Relaxed structures from a DFT study of Ru on Zr's site in ZrO2 (P42/nmc)

They can include metastable forms and reference structures, such as a clean host or a free molecule. Learned potentials proposed many of the starting structures, and made any amorphous part.

A periodic cell (O40RuZr19, charge -2, atomic moments summing to 1.9 μB), relaxed in r2SCAN with forces of up to 0.19 eV/Å left:
60
Lattice="3.6008 7.2017 -5.2272 3.6008 7.2017 5.2272 7.2017 -3.6008 -5.2272" pbc="T T T"
O 9.843 2.346 -8.255
O 8.159 4.495 -7.558
Zr 6.327 4.528 -6.502
Zr 9.859 4.663 -6.421
O 9.829 2.763 -5.584
O 13.615 9.869 -5.555
O 6.407 2.728 -5.523
O 6.307 6.342 -5.474
O 9.822 6.446 -5.406
O 8.136 0.94 -4.952
O 4.626 4.464 -4.958
O 11.684 8.129 -4.99
O 8.019 8.19 -5.028
O 8.122 4.582 -4.925
Zr 8.06 -0.834 -3.991
Zr 4.486 2.686 -3.896
Zr 8.126 2.76 -3.923
Zr 4.513 6.255 -3.932
Zr 8.051 6.457 -3.9
Zr 8.121 9.897 -3.894
Zr 11.692 9.918 -3.932
Zr 11.638 6.378 -3.835
O 9.961 2.677 -2.95
O 6.293 2.626 -2.915
O 2.669 2.68 -2.877
O 6.319 6.062 -2.926
O 9.842 6.098 -2.876
O 6.267 9.845 -2.915
O 9.929 10.011 -2.885
O 6.323 -0.856 -2.835
O 8.243 8.112 -2.525
O 8.126 0.986 -2.377
O 4.283 7.734 -2.391
O 4.477 0.902 -2.338
O 8.098 4.292 -2.252
O 4.493 4.4 -2.303
O 11.579 7.985 -2.339
O 8.113 11.681 -2.339
Zr 6.315 0.987 -1.356
Zr 2.686 0.95 -1.282
Zr 2.65 4.55 -1.322
Zr 9.912 4.501 -1.316
Zr 6.284 4.594 -1.307
Zr 9.79 8.13 -1.27
Ru 5.52 8.751 -1.336
Zr 6.308 11.743 -1.341
O 2.616 2.731 -0.286
O 9.984 6.304 -0.282
O 6.291 2.751 -0.249
O 6.405 10.009 -0.181
O 6.351 6.164 -0.074
O 0.921 0.9 0.308
O 4.376 4.512 0.281
O 8.29 4.487 0.312
O 4.468 8.136 0.321
O 8.311 8.101 0.342
Zr 4.6 6.285 1.297
Zr 8.068 6.32 1.291
O 6.324 6.273 2.433
O 4.523 8.077 2.896

A periodic cell (O40RuZr19, charge -2, atomic moments summing to 1.9 μB), relaxed in r2SCAN with forces of up to 0.33 eV/Å left:
60
Lattice="3.6008 7.2017 -5.2272 3.6008 7.2017 5.2272 7.2017 -3.6008 -5.2272" pbc="T T T"
O 9.939 2.704 -8.118
O 8.16 4.532 -7.566
Zr 6.388 4.498 -6.506
Zr 10.004 4.506 -6.544
O 9.758 2.704 -5.555
O 9.832 6.314 -5.552
O 6.303 2.67 -5.541
O 6.284 6.341 -5.509
O 13.462 9.849 -5.5
O 8.09 8.118 -5.055
O 4.559 4.499 -4.954
O 8.094 0.869 -4.916
O 8.023 4.515 -4.926
O 11.498 8.133 -4.892
Zr 8.187 -0.917 -3.893
Zr 4.487 2.708 -3.942
Zr 8.132 2.701 -3.924
Zr 4.563 6.302 -3.896
Zr 11.72 6.303 -3.926
Zr 8.124 6.354 -3.94
Zr 8.141 9.868 -3.931
Zr 11.745 9.913 -3.911
O 6.356 -0.905 -2.915
O 2.703 2.67 -2.858
O 6.291 2.693 -2.933
O 9.935 2.683 -2.916
O 6.343 6.103 -2.946
O 9.91 6.211 -2.903
O 9.942 9.994 -2.901
O 6.358 10.09 -2.926
O 8.2 8.112 -2.541
O 4.535 0.901 -2.416
O 8.114 0.949 -2.292
O 8.131 4.398 -2.312
O 4.468 4.459 -2.327
O 4.621 8.084 -2.31
O 11.691 8.085 -2.329
O 8.186 11.786 -2.322
Zr 2.767 0.892 -1.359
Zr 6.314 4.529 -1.36
Zr 9.835 8.085 -1.366
Zr 6.378 11.691 -1.355
Zr 6.321 0.938 -1.313
Zr 2.683 4.483 -1.265
Zr 9.925 4.471 -1.3
Ru 6.346 8.109 -1.082
O 2.634 2.649 -0.277
O 6.219 2.756 -0.295
O 9.838 6.304 -0.316
O 6.234 6.19 -0.182
O 6.206 10.042 -0.17
O 8.091 8.112 0.2
O 0.797 0.886 0.318
O 4.335 4.499 0.301
O 8.14 4.487 0.278
O 4.259 8.088 0.362
Zr 4.578 6.285 1.328
Zr 8.152 6.296 1.27
O 6.371 6.331 2.357
O 4.535 8.064 2.928

A periodic cell (O40RuZr19, charge -3, atomic moments summing to 1 μB), relaxed in r2SCAN with forces of up to 0.19 eV/Å left:
60
Lattice="3.6008 7.2017 -5.2272 3.6008 7.2017 5.2272 7.2017 -3.6008 -5.2272" pbc="T T T"
O 9.877 2.563 -8.152
O 8.158 4.523 -7.577
Zr 9.989 4.527 -6.627
Zr 6.357 4.512 -6.465
O 6.574 2.661 -5.631
O 9.811 2.767 -5.581
O 9.94 6.309 -5.577
O 6.337 6.372 -5.463
O 13.599 9.824 -5.538
O 8.18 8.126 -5.002
O 8.262 0.866 -4.897
O 4.706 4.459 -4.941
O 8.039 4.573 -4.906
O 11.586 8.135 -4.948
Zr 8.086 -0.996 -3.973
Zr 8.095 2.709 -3.964
Zr 4.344 2.711 -3.865
Zr 4.49 6.312 -3.933
Zr 11.657 6.327 -3.948
Zr 8.014 6.379 -3.898
Zr 8.015 9.888 -3.886
Zr 11.678 9.915 -3.93
O 6.244 2.721 -2.969
O 9.95 2.705 -2.953
O 6.308 -0.747 -2.929
O 6.256 6.077 -2.926
O 9.86 6.23 -2.942
O 9.883 9.965 -2.94
O 6.238 10.122 -2.937
O 2.587 2.764 -2.769
O 4.381 8.082 -2.595
O 8.087 8.115 -2.453
O 4.443 0.951 -2.367
O 11.629 8.089 -2.365
O 8.075 1.095 -2.298
O 4.409 4.408 -2.339
O 8.103 4.396 -2.297
O 8.136 11.713 -2.327
Zr 2.652 0.897 -1.351
Zr 6.228 4.466 -1.439
Zr 9.798 8.104 -1.415
Zr 6.295 11.688 -1.41
Zr 6.284 0.936 -1.329
Zr 9.906 4.459 -1.329
Zr 2.601 4.5 -1.248
O 10.043 6.303 -0.379
O 6.331 2.772 -0.307
O 2.704 2.616 -0.246
Ru 6.408 8.052 -0.202
O 6.371 6.021 -0.124
O 6.284 10.084 -0.135
O 0.896 0.854 0.132
O 4.414 8.082 0.204
O 4.343 4.492 0.268
O 8.394 4.485 0.331
O 8.415 8.146 0.278
Zr 4.588 6.269 1.309
Zr 8.056 6.318 1.304
O 6.323 6.214 2.469
O 4.517 8.073 2.787

A periodic cell (O40RuZr19, charge -2), relaxed in HSE06 with forces of up to 0.14 eV/Å left:
60
Lattice="3.6008 7.2017 -5.2272 3.6008 7.2017 5.2272 7.2017 -3.6008 -5.2272" pbc="T T T"
O 9.923 2.729 -8.129
O 8.121 4.5 -7.545
Zr 10.057 4.508 -6.605
Zr 6.361 4.501 -6.478
O 6.317 2.665 -5.544
O 9.891 2.733 -5.544
O 9.935 6.282 -5.542
O 6.331 6.351 -5.543
O 13.542 9.855 -5.522
O 4.62 4.521 -4.956
O 8.165 0.894 -4.915
O 8.042 4.505 -4.914
O 8.141 8.1 -4.936
O 11.563 8.144 -4.901
Zr 8.144 -0.91 -3.916
Zr 4.458 2.747 -3.948
Zr 8.105 2.699 -3.922
Zr 4.526 6.317 -3.916
Zr 8.064 6.309 -3.915
Zr 11.689 6.336 -3.942
Zr 8.08 9.885 -3.918
Zr 11.703 9.9 -3.881
O 6.295 5.985 -3.019
O 6.311 10.215 -3.018
O 6.336 -0.946 -2.918
O 2.67 2.647 -2.915
O 6.271 2.721 -2.949
O 9.938 2.679 -2.947
O 9.873 6.346 -2.918
O 9.884 9.869 -2.902
O 4.526 0.899 -2.319
O 8.06 0.985 -2.299
O 4.406 4.436 -2.347
O 8.149 4.417 -2.3
O 4.634 8.09 -2.326
O 7.973 8.106 -2.325
O 11.688 8.101 -2.317
O 8.201 11.764 -2.346
Zr 2.704 0.899 -1.377
Zr 6.258 4.486 -1.413
Zr 9.751 8.091 -1.379
Zr 6.349 11.714 -1.412
Zr 6.299 0.927 -1.266
Zr 2.646 4.499 -1.251
Zr 9.909 4.47 -1.266
Ru 6.304 8.099 -0.855
O 2.676 2.648 -0.316
O 6.269 2.743 -0.295
O 9.875 6.318 -0.314
O 6.331 6.081 -0.246
O 6.28 10.117 -0.247
O 0.864 0.899 0.291
O 4.387 4.478 0.271
O 8.248 4.455 0.326
O 4.505 8.096 0.311
O 8.102 8.104 0.31
Zr 4.548 6.251 1.279
Zr 8.118 6.262 1.285
O 6.334 6.354 2.313
O 4.482 8.103 2.91

A periodic cell (O40RuZr19), relaxed in HSE06 with forces of up to 0.11 eV/Å left:
60
Lattice="3.6008 7.2017 -5.2272 3.6008 7.2017 5.2272 7.2017 -3.6008 -5.2272" pbc="T T T"
O 9.948 2.783 -8.121
O 8.116 4.47 -7.542
Zr 10.008 4.486 -6.564
Zr 6.352 4.492 -6.515
O 6.273 2.696 -5.504
O 9.938 2.692 -5.502
O 6.287 6.293 -5.489
O 9.954 6.278 -5.509
O 13.472 9.921 -5.512
O 8.104 0.902 -4.944
O 4.415 4.489 -4.933
O 8.097 4.491 -4.929
O 8.102 8.079 -4.95
O 11.787 8.071 -4.932
Zr 8.152 -0.893 -3.912
Zr 4.499 2.701 -3.923
Zr 8.111 2.692 -3.905
Zr 4.541 6.299 -3.911
Zr 8.071 6.284 -3.897
Zr 11.695 6.281 -3.929
Zr 8.094 9.887 -3.914
Zr 11.72 9.889 -3.917
O 6.347 -0.997 -2.895
O 9.922 2.643 -2.895
O 2.693 2.651 -2.903
O 6.298 2.76 -2.897
O 6.304 6.114 -2.887
O 9.882 6.398 -2.9
O 9.889 9.82 -2.895
O 6.323 10.155 -2.946
O 4.548 0.884 -2.351
O 8.067 0.931 -2.318
O 4.462 4.47 -2.311
O 8.152 4.476 -2.314
O 4.691 8.114 -2.323
O 7.942 8.122 -2.32
O 11.721 8.134 -2.324
O 8.171 11.743 -2.306
Zr 2.714 0.891 -1.335
Zr 6.313 0.881 -1.279
Zr 2.68 4.502 -1.292
Zr 6.302 4.48 -1.334
Zr 9.913 4.494 -1.274
Zr 9.836 8.105 -1.334
Zr 6.322 11.695 -1.34
Ru 6.317 8.07 -1.132
O 2.728 2.694 -0.288
O 6.347 2.66 -0.283
O 9.875 6.304 -0.285
O 6.322 6.364 -0.252
O 6.308 9.8 -0.288
O 4.539 8.077 0.237
O 8.085 8.091 0.239
O 0.913 0.904 0.278
O 4.599 4.498 0.291
O 8.042 4.507 0.301
Zr 4.527 6.275 1.324
Zr 8.135 6.294 1.309
O 6.335 6.342 2.348
O 4.479 8.109 2.876

A periodic cell (O40RuZr19, charge +4), relaxed in HSE06 with forces of up to 0.25 eV/Å left:
60
Lattice="3.6008 7.2017 -5.2272 3.6008 7.2017 5.2272 7.2017 -3.6008 -5.2272" pbc="T T T"
O 9.876 2.825 -8.023
O 10.023 6.062 -7.996
O 8.039 4.436 -7.593
Zr 6.253 4.354 -6.677
Zr 9.908 4.441 -6.457
O 6.259 6.221 -5.621
O 13.429 9.986 -5.455
O 9.965 2.615 -5.41
O 6.295 2.752 -5.417
O 9.956 6.314 -5.372
O 7.986 0.916 -5.011
O 8.299 4.475 -5.003
O 11.885 8.031 -4.983
O 8.036 8.094 -4.965
O 6.288 6.08 -4.206
Zr 4.23 6.267 -4.056
Zr 8.136 -0.861 -3.979
Zr 8.104 2.692 -3.953
Zr 8.355 6.291 -3.964
Zr 8.013 9.954 -4.008
Zr 4.616 2.706 -3.927
Zr 11.733 6.301 -3.864
Zr 11.629 9.861 -3.891
O 6.291 10.169 -3.002
O 2.789 2.67 -2.93
O 9.851 2.728 -2.802
O 6.332 2.798 -2.798
O 9.758 9.759 -2.806
O 9.978 6.464 -2.75
O 4.615 0.845 -2.356
O 8.027 0.934 -2.404
O 4.597 4.699 -2.435
O 8.058 4.75 -2.363
O 11.766 8.18 -2.361
O 8.109 11.785 -2.439
O 4.86 7.879 -2.259
O 7.763 7.882 -2.25
Zr 2.747 1 -1.393
Zr 2.789 4.574 -1.389
Zr 6.262 11.765 -1.419
Zr 6.347 0.834 -1.274
Zr 6.344 4.314 -1.263
Zr 9.887 4.573 -1.281
Zr 9.924 8.089 -1.229
Ru 6.301 8.04 -1.111
O 6.305 6.415 -0.473
O 6.259 9.676 -0.458
O 2.74 2.778 -0.344
O 6.389 2.576 -0.196
O 9.849 6.293 -0.162
O 4.69 4.518 0.198
O 7.839 11.609 0.156
O 0.923 0.922 0.251
O 7.945 4.526 0.281
O 4.503 8.092 0.268
O 8.111 8.105 0.284
Zr 4.459 6.306 1.372
Zr 8.212 6.262 1.41
O 6.321 6.383 2.293
O 4.478 8.153 2.875

A periodic cell (O40RuZr19, charge +4, net moment 2 μB), relaxed in HSE06:
60
Lattice="3.6008 7.2017 -5.2272 3.6008 7.2017 5.2272 7.2017 -3.6008 -5.2272" pbc="T T T"
O 9.881 2.846 -8.025
O 10.015 6.052 -8.008
O 8.021 4.438 -7.596
Zr 6.239 4.355 -6.672
Zr 9.865 4.442 -6.455
O 6.264 6.226 -5.622
O 13.433 9.977 -5.462
O 9.959 2.619 -5.416
O 6.305 2.75 -5.417
O 9.953 6.317 -5.386
O 7.989 0.912 -5.005
O 8.295 4.475 -5.01
O 11.869 8.048 -4.98
O 8.037 8.092 -4.957
O 6.294 6.087 -4.202
Zr 4.229 6.255 -4.061
Zr 8.128 -0.869 -3.969
Zr 8.366 6.281 -3.969
Zr 8.011 9.947 -4.001
Zr 4.6 2.704 -3.941
Zr 8.101 2.689 -3.935
Zr 11.754 6.302 -3.887
Zr 11.629 9.863 -3.895
O 6.285 10.134 -2.961
O 2.793 2.678 -2.91
O 9.857 2.723 -2.812
O 6.327 2.804 -2.801
O 9.982 6.482 -2.761
O 9.754 9.741 -2.802
O 4.61 0.848 -2.363
O 8.026 0.933 -2.404
O 4.598 4.702 -2.437
O 8.065 4.748 -2.368
O 11.784 8.184 -2.355
O 8.105 11.78 -2.444
O 4.924 7.862 -2.282
O 7.704 7.876 -2.27
Zr 2.743 1.001 -1.392
Zr 2.804 4.568 -1.382
Zr 6.264 11.743 -1.411
Zr 6.339 0.849 -1.279
Zr 6.342 4.337 -1.255
Zr 9.892 4.565 -1.288
Zr 9.968 8.088 -1.221
Ru 6.3 8.056 -1.138
O 6.305 6.411 -0.413
O 6.271 9.698 -0.369
O 2.736 2.776 -0.327
O 6.372 2.59 -0.195
O 9.857 6.289 -0.171
O 4.67 4.508 0.2
O 4.498 8.099 0.241
O 7.863 11.621 0.154
O 0.924 0.918 0.262
O 7.957 4.512 0.278
O 8.118 8.106 0.259
Zr 4.472 6.308 1.346
Zr 8.189 6.266 1.379
O 6.317 6.387 2.303
O 4.479 8.159 2.867

A periodic cell (O40RuZr19, charge +3, net moment 1 μB), relaxed in DD-RSH-CAM with forces of up to 0.37 eV/Å left:
60
Lattice="3.6008 7.2017 -5.2272 3.6008 7.2017 5.2272 7.2017 -3.6008 -5.2272" pbc="T T T"
O 9.995 2.853 -8.092
O 10.042 6.069 -8.018
O 8.05 4.449 -7.598
Zr 6.276 4.444 -6.567
Zr 9.822 4.469 -6.484
O 6.271 6.241 -5.595
O 6.25 2.716 -5.459
O 9.957 2.68 -5.458
O 13.429 9.963 -5.485
O 9.896 6.268 -5.398
O 8.046 0.938 -5.029
O 8.161 4.457 -5.03
O 11.822 8.021 -4.97
O 8.03 8.101 -4.837
Zr 8.174 -0.836 -3.98
Zr 4.502 6.184 -4.033
Zr 8.033 6.231 -3.982
Zr 11.705 9.901 -3.953
Zr 8.104 10.016 -4.032
Zr 4.515 2.682 -3.875
Zr 8.104 2.697 -3.901
Zr 11.573 6.315 -3.804
O 6.339 10.268 -3.05
O 2.671 2.551 -2.991
O 6.267 5.936 -3.049
O 9.898 2.598 -2.871
O 6.309 2.801 -2.872
O 9.815 9.748 -2.864
O 9.766 6.531 -2.792
O 8.017 0.942 -2.383
O 4.424 4.4 -2.42
O 8.191 4.458 -2.386
O 11.759 8.15 -2.371
O 8.183 11.802 -2.42
O 4.618 0.849 -2.271
O 4.941 8.123 -2.134
O 7.668 8.088 -2.132
Zr 6.309 4.395 -1.46
Zr 6.299 11.805 -1.459
Zr 2.703 0.898 -1.357
Zr 2.73 4.552 -1.339
Zr 9.987 8.129 -1.257
Zr 6.358 0.838 -1.204
Zr 9.849 4.559 -1.205
Ru 6.304 8.101 -1.039
O 2.74 2.756 -0.368
O 6.264 6.484 -0.432
O 6.342 9.718 -0.429
O 6.38 2.637 -0.258
O 9.914 6.33 -0.17
O 4.695 4.582 0.167
O 7.912 11.618 0.167
O 7.985 4.579 0.256
O 4.558 8.135 0.339
O 8.046 8.063 0.34
O 0.978 0.897 0.39
Zr 4.491 6.316 1.353
Zr 8.237 6.284 1.424
O 6.335 6.449 2.235
O 4.389 8.151 2.957

A periodic cell (O40RuZr19, charge +2, net moment 2 μB), relaxed in DD-RSH-CAM with forces of up to 0.32 eV/Å left:
60
Lattice="3.6008 7.2017 -5.2272 3.6008 7.2017 5.2272 7.2017 -3.6008 -5.2272" pbc="T T T"
O 9.978 2.851 -8.106
O 8.06 4.456 -7.575
Zr 6.294 4.468 -6.551
Zr 9.871 4.476 -6.505
O 6.285 6.261 -5.577
O 6.256 2.721 -5.48
O 9.952 2.676 -5.479
O 13.451 9.949 -5.497
O 9.92 6.278 -5.439
O 8.031 0.928 -5.001
O 4.347 4.452 -5.026
O 8.176 4.468 -5.001
O 8.052 8.096 -4.862
O 11.805 8.054 -4.949
Zr 8.16 -0.849 -3.956
Zr 4.511 6.218 -3.999
Zr 8.046 6.242 -3.957
Zr 8.096 9.98 -3.997
Zr 4.502 2.701 -3.901
Zr 8.104 2.697 -3.899
Zr 11.608 6.316 -3.85
Zr 11.706 9.9 -3.937
O 2.675 2.572 -2.971
O 6.278 5.931 -3.04
O 6.327 10.277 -3.045
O 9.905 2.589 -2.886
O 6.302 2.812 -2.888
O 9.832 9.75 -2.879
O 6.407 -1.114 -2.834
O 9.799 6.514 -2.835
O 8.017 0.944 -2.355
O 4.419 4.416 -2.39
O 8.191 4.458 -2.358
O 8.188 11.786 -2.39
O 4.599 0.862 -2.292
O 11.75 8.143 -2.348
O 4.898 8.119 -2.181
O 7.709 8.094 -2.181
Zr 2.703 0.898 -1.36
Zr 6.301 4.427 -1.433
Zr 6.306 11.773 -1.433
Zr 2.712 4.529 -1.322
Zr 9.938 8.123 -1.277
Zr 6.333 0.863 -1.218
Zr 9.874 4.533 -1.219
Ru 6.304 8.1 -1.054
O 2.725 2.735 -0.351
O 6.28 6.44 -0.374
O 6.329 9.761 -0.375
O 6.358 2.65 -0.27
O 9.891 6.319 -0.212
O 4.659 4.546 0.201
O 8.004 4.545 0.277
O 4.546 8.119 0.318
O 8.061 8.079 0.318
O 0.956 0.901 0.366
Zr 4.505 6.296 1.327
Zr 8.201 6.284 1.377
O 6.332 6.427 2.257
O 4.408 8.139 2.937

A periodic cell (O40RuZr19, charge +1, net moment 3 μB), relaxed in DD-RSH-CAM with forces of up to 0.12 eV/Å left:
60
Lattice="3.6008 7.2017 -5.2272 3.6008 7.2017 5.2272 7.2017 -3.6008 -5.2272" pbc="T T T"
O 9.95 2.818 -8.127
O 8.087 4.487 -7.561
Zr 9.947 4.474 -6.579
Zr 6.307 4.489 -6.52
O 6.312 6.311 -5.579
O 6.185 2.678 -5.517
O 10.033 2.712 -5.517
O 9.994 6.22 -5.454
O 13.468 9.933 -5.52
O 8.092 0.941 -4.988
O 8.125 4.448 -4.988
O 4.455 4.531 -5.005
O 8.135 8.064 -4.856
O 11.742 8.082 -4.928
Zr 4.525 6.288 -3.953
Zr 8.092 9.905 -3.953
Zr 8.166 -0.834 -3.935
Zr 8.11 2.694 -3.882
Zr 4.495 2.776 -3.94
Zr 8.054 6.223 -3.936
Zr 11.642 6.337 -3.852
Zr 11.71 9.897 -3.946
O 6.292 5.922 -3.064
O 6.326 10.273 -3.064
O 2.692 2.62 -2.966
O 6.394 -1.066 -2.854
O 9.928 2.608 -2.93
O 6.291 2.784 -2.931
O 9.825 6.459 -2.855
O 9.87 9.776 -2.899
O 4.42 4.42 -2.379
O 8.199 11.774 -2.379
O 4.591 0.833 -2.277
O 8.033 0.953 -2.337
O 8.188 4.44 -2.339
O 11.733 8.107 -2.334
O 4.82 8.094 -2.144
O 7.798 8.101 -2.14
Zr 2.71 0.895 -1.398
Zr 6.294 4.437 -1.421
Zr 9.875 8.118 -1.352
Zr 6.327 11.756 -1.42
Zr 2.711 4.501 -1.293
Zr 6.335 0.85 -1.211
Zr 9.886 4.541 -1.211
Ru 6.309 8.098 -0.925
O 2.707 2.68 -0.351
O 6.253 6.262 -0.448
O 6.361 9.931 -0.446
O 6.352 2.66 -0.292
O 9.825 6.372 -0.226
O 4.561 4.46 0.222
O 8.074 4.511 0.299
O 0.881 0.927 0.371
O 4.756 8.112 0.383
O 7.857 8.082 0.385
Zr 4.523 6.216 1.286
Zr 8.179 6.257 1.376
O 6.325 6.376 2.26
O 4.428 8.162 2.952

A periodic cell (O40RuZr19, net moment 2 μB), relaxed in DD-RSH-CAM with forces of up to 0.13 eV/Å left:
60
Lattice="3.6008 7.2017 -5.2272 3.6008 7.2017 5.2272 7.2017 -3.6008 -5.2272" pbc="T T T"
O 9.945 2.782 -8.116
O 8.118 4.494 -7.54
Zr 10.031 4.484 -6.57
Zr 6.352 4.485 -6.505
O 6.312 6.315 -5.574
O 6.241 2.681 -5.508
O 9.982 2.708 -5.51
O 9.982 6.25 -5.479
O 13.488 9.916 -5.511
O 4.464 4.517 -4.962
O 8.114 0.916 -4.94
O 8.105 4.471 -4.939
O 8.129 8.07 -4.883
O 11.73 8.093 -4.907
Zr 8.173 -0.867 -3.913
Zr 8.116 2.693 -3.891
Zr 4.504 2.757 -3.921
Zr 4.528 6.302 -3.932
Zr 8.055 6.251 -3.914
Zr 11.649 6.325 -3.879
Zr 8.1 9.886 -3.93
Zr 11.715 9.896 -3.913
O 2.685 2.61 -2.972
O 6.29 5.938 -3.044
O 6.336 10.259 -3.046
O 6.381 -1.015 -2.868
O 9.933 2.622 -2.917
O 6.297 2.771 -2.918
O 9.845 6.411 -2.868
O 9.884 9.813 -2.887
O 4.574 0.865 -2.293
O 8.055 0.959 -2.306
O 4.422 4.403 -2.335
O 8.174 4.438 -2.308
O 11.713 8.101 -2.313
O 8.208 11.791 -2.336
O 4.742 8.089 -2.211
O 7.885 8.113 -2.208
Zr 2.714 0.894 -1.385
Zr 6.287 4.453 -1.393
Zr 6.342 11.739 -1.396
Zr 2.678 4.502 -1.277
Zr 9.801 8.107 -1.342
Zr 6.327 0.874 -1.232
Zr 9.902 4.513 -1.233
Ru 6.313 8.097 -0.921
O 6.286 6.259 -0.422
O 6.335 9.931 -0.424
O 2.708 2.673 -0.347
O 6.337 2.673 -0.283
O 9.843 6.338 -0.251
O 0.889 0.918 0.343
O 4.556 4.47 0.265
O 8.093 4.498 0.319
O 4.633 8.098 0.326
O 7.987 8.093 0.329
Zr 4.523 6.229 1.301
Zr 8.178 6.265 1.348
O 6.339 6.386 2.254
O 4.453 8.134 2.935

A periodic cell (O40RuZr19, charge -1, net moment 1 μB), relaxed in DD-RSH-CAM with forces of up to 0.12 eV/Å left:
60
Lattice="3.6008 7.2017 -5.2272 3.6008 7.2017 5.2272 7.2017 -3.6008 -5.2272" pbc="T T T"
O 9.928 2.752 -8.126
O 8.114 4.495 -7.522
Zr 10.039 4.502 -6.598
Zr 6.349 4.495 -6.478
O 6.273 2.663 -5.528
O 9.935 2.736 -5.529
O 6.31 6.341 -5.548
O 9.956 6.264 -5.528
O 13.518 9.882 -5.518
O 8.167 0.908 -4.903
O 4.547 4.519 -4.938
O 8.039 4.491 -4.902
O 8.143 8.086 -4.92
O 11.637 8.124 -4.89
Zr 8.155 -0.891 -3.907
Zr 4.477 2.744 -3.93
Zr 8.105 2.699 -3.894
Zr 4.524 6.319 -3.92
Zr 8.053 6.29 -3.907
Zr 11.679 6.323 -3.926
Zr 8.084 9.884 -3.922
Zr 11.703 9.901 -3.888
O 6.286 5.997 -3.003
O 6.321 10.204 -3.003
O 6.345 -0.972 -2.914
O 2.675 2.633 -2.934
O 6.28 2.736 -2.93
O 9.928 2.665 -2.928
O 9.863 6.37 -2.913
O 9.879 9.848 -2.899
O 4.542 0.885 -2.318
O 8.061 0.966 -2.283
O 4.417 4.425 -2.317
O 8.146 4.436 -2.284
O 4.669 8.094 -2.295
O 7.939 8.105 -2.294
O 11.697 8.106 -2.295
O 8.191 11.776 -2.316
Zr 2.705 0.899 -1.382
Zr 6.265 4.488 -1.38
Zr 9.771 8.099 -1.371
Zr 6.341 11.713 -1.381
Zr 6.307 0.91 -1.251
Zr 9.901 4.487 -1.252
Zr 2.66 4.506 -1.249
Ru 6.304 8.1 -0.959
O 2.696 2.658 -0.322
O 6.294 2.718 -0.291
O 6.312 6.193 -0.3
O 9.855 6.336 -0.3
O 6.298 10.008 -0.301
O 0.863 0.914 0.306
O 4.459 4.481 0.29
O 8.174 4.477 0.336
O 4.591 8.097 0.29
O 8.017 8.104 0.289
Zr 4.529 6.255 1.296
Zr 8.129 6.277 1.303
O 6.33 6.367 2.294
O 4.467 8.115 2.91

A periodic cell (O40RuZr19, charge -2, net moment 2 μB), relaxed in DD-RSH-CAM with forces of up to 0.11 eV/Å left:
60
Lattice="3.6008 7.2017 -5.2272 3.6008 7.2017 5.2272 7.2017 -3.6008 -5.2272" pbc="T T T"
O 9.869 2.6 -8.159
O 8.116 4.51 -7.536
Zr 9.975 4.519 -6.598
Zr 6.339 4.511 -6.465
O 6.411 2.695 -5.558
O 9.897 2.733 -5.568
O 9.96 6.29 -5.565
O 13.583 9.851 -5.551
O 6.369 6.349 -5.533
O 8.175 0.889 -4.896
O 4.647 4.504 -4.909
O 8.08 4.528 -4.891
O 8.174 8.11 -4.888
O 11.636 8.115 -4.908
Zr 8.09 -0.96 -3.958
Zr 4.453 2.719 -3.901
Zr 8.086 2.694 -3.922
Zr 4.469 6.328 -3.937
Zr 8.026 6.319 -3.885
Zr 11.666 6.304 -3.947
Zr 8.052 9.893 -3.894
Zr 11.662 9.881 -3.9
O 9.93 2.708 -2.962
O 6.243 6.073 -2.962
O 6.262 10.13 -2.974
O 6.305 -0.825 -2.926
O 2.644 2.652 -2.904
O 6.286 2.741 -2.93
O 9.861 6.318 -2.943
O 9.873 9.877 -2.905
O 4.39 8.086 -2.543
O 4.494 0.962 -2.268
O 8.079 1.024 -2.27
O 4.42 4.406 -2.292
O 8.113 4.463 -2.277
O 7.996 8.104 -2.294
O 11.654 8.066 -2.297
O 8.163 11.744 -2.303
Zr 2.662 0.91 -1.366
Zr 6.246 4.504 -1.367
Zr 6.32 11.67 -1.365
Zr 6.294 0.929 -1.286
Zr 2.625 4.502 -1.273
Zr 9.901 4.454 -1.313
Zr 9.779 8.092 -1.322
Ru 6.262 8.094 -1.057
O 2.706 2.661 -0.305
O 6.32 2.746 -0.288
O 9.963 6.271 -0.34
O 6.389 6.15 -0.203
O 6.365 10.03 -0.209
O 0.924 0.875 0.183
O 4.521 8.09 0.219
O 4.438 4.494 0.308
O 8.279 4.456 0.347
O 8.344 8.104 0.393
Zr 4.539 6.287 1.281
Zr 8.107 6.283 1.286
O 6.323 6.364 2.329
O 4.475 8.102 2.831

A periodic cell (O40RuZr19, charge -3, net moment 1 μB), relaxed in DD-RSH-CAM:
60
Lattice="3.6008 7.2017 -5.2272 3.6008 7.2017 5.2272 7.2017 -3.6008 -5.2272" pbc="T T T"
O 9.888 2.563 -8.187
O 8.176 4.531 -7.552
Zr 9.991 4.517 -6.614
Zr 6.385 4.502 -6.469
O 6.476 2.644 -5.621
O 9.726 2.752 -5.623
O 9.822 6.312 -5.616
O 13.556 9.811 -5.565
O 6.34 6.367 -5.495
O 8.117 8.151 -5.042
O 8.212 0.853 -4.879
O 4.696 4.475 -4.918
O 7.993 4.543 -4.88
O 11.456 8.124 -4.885
Zr 8.125 -0.999 -3.956
Zr 8.105 2.699 -3.96
Zr 8.085 6.395 -3.955
Zr 4.382 2.722 -3.887
Zr 4.531 6.304 -3.91
Zr 11.72 6.311 -3.921
Zr 8.076 9.897 -3.911
Zr 11.703 9.898 -3.929
O 6.324 -0.757 -2.969
O 6.243 2.705 -2.985
O 9.965 2.696 -2.986
O 6.32 6.078 -2.966
O 9.887 6.155 -2.969
O 9.92 10.039 -2.958
O 6.287 10.124 -2.966
O 2.642 2.788 -2.785
O 4.391 8.078 -2.543
O 8.219 8.12 -2.545
O 4.456 0.946 -2.382
O 8.089 1.068 -2.265
O 8.121 4.334 -2.266
O 4.445 4.461 -2.306
O 11.632 8.071 -2.323
O 8.163 11.745 -2.307
Zr 6.273 4.502 -1.437
Zr 9.817 8.081 -1.386
Zr 6.336 11.699 -1.438
Zr 2.704 0.898 -1.334
Zr 6.288 0.948 -1.331
Zr 9.922 4.449 -1.332
Zr 2.621 4.497 -1.243
O 9.983 6.286 -0.387
O 2.668 2.633 -0.268
O 6.255 2.788 -0.336
Ru 6.299 8.101 -0.192
O 6.364 6.056 -0.132
O 6.245 10.145 -0.133
O 0.89 0.848 0.185
O 4.311 4.525 0.309
O 8.35 4.472 0.342
O 4.303 8.081 0.266
O 8.294 8.117 0.268
Zr 4.629 6.278 1.342
Zr 8.094 6.282 1.307
O 6.368 6.214 2.443
O 4.553 8.056 2.844
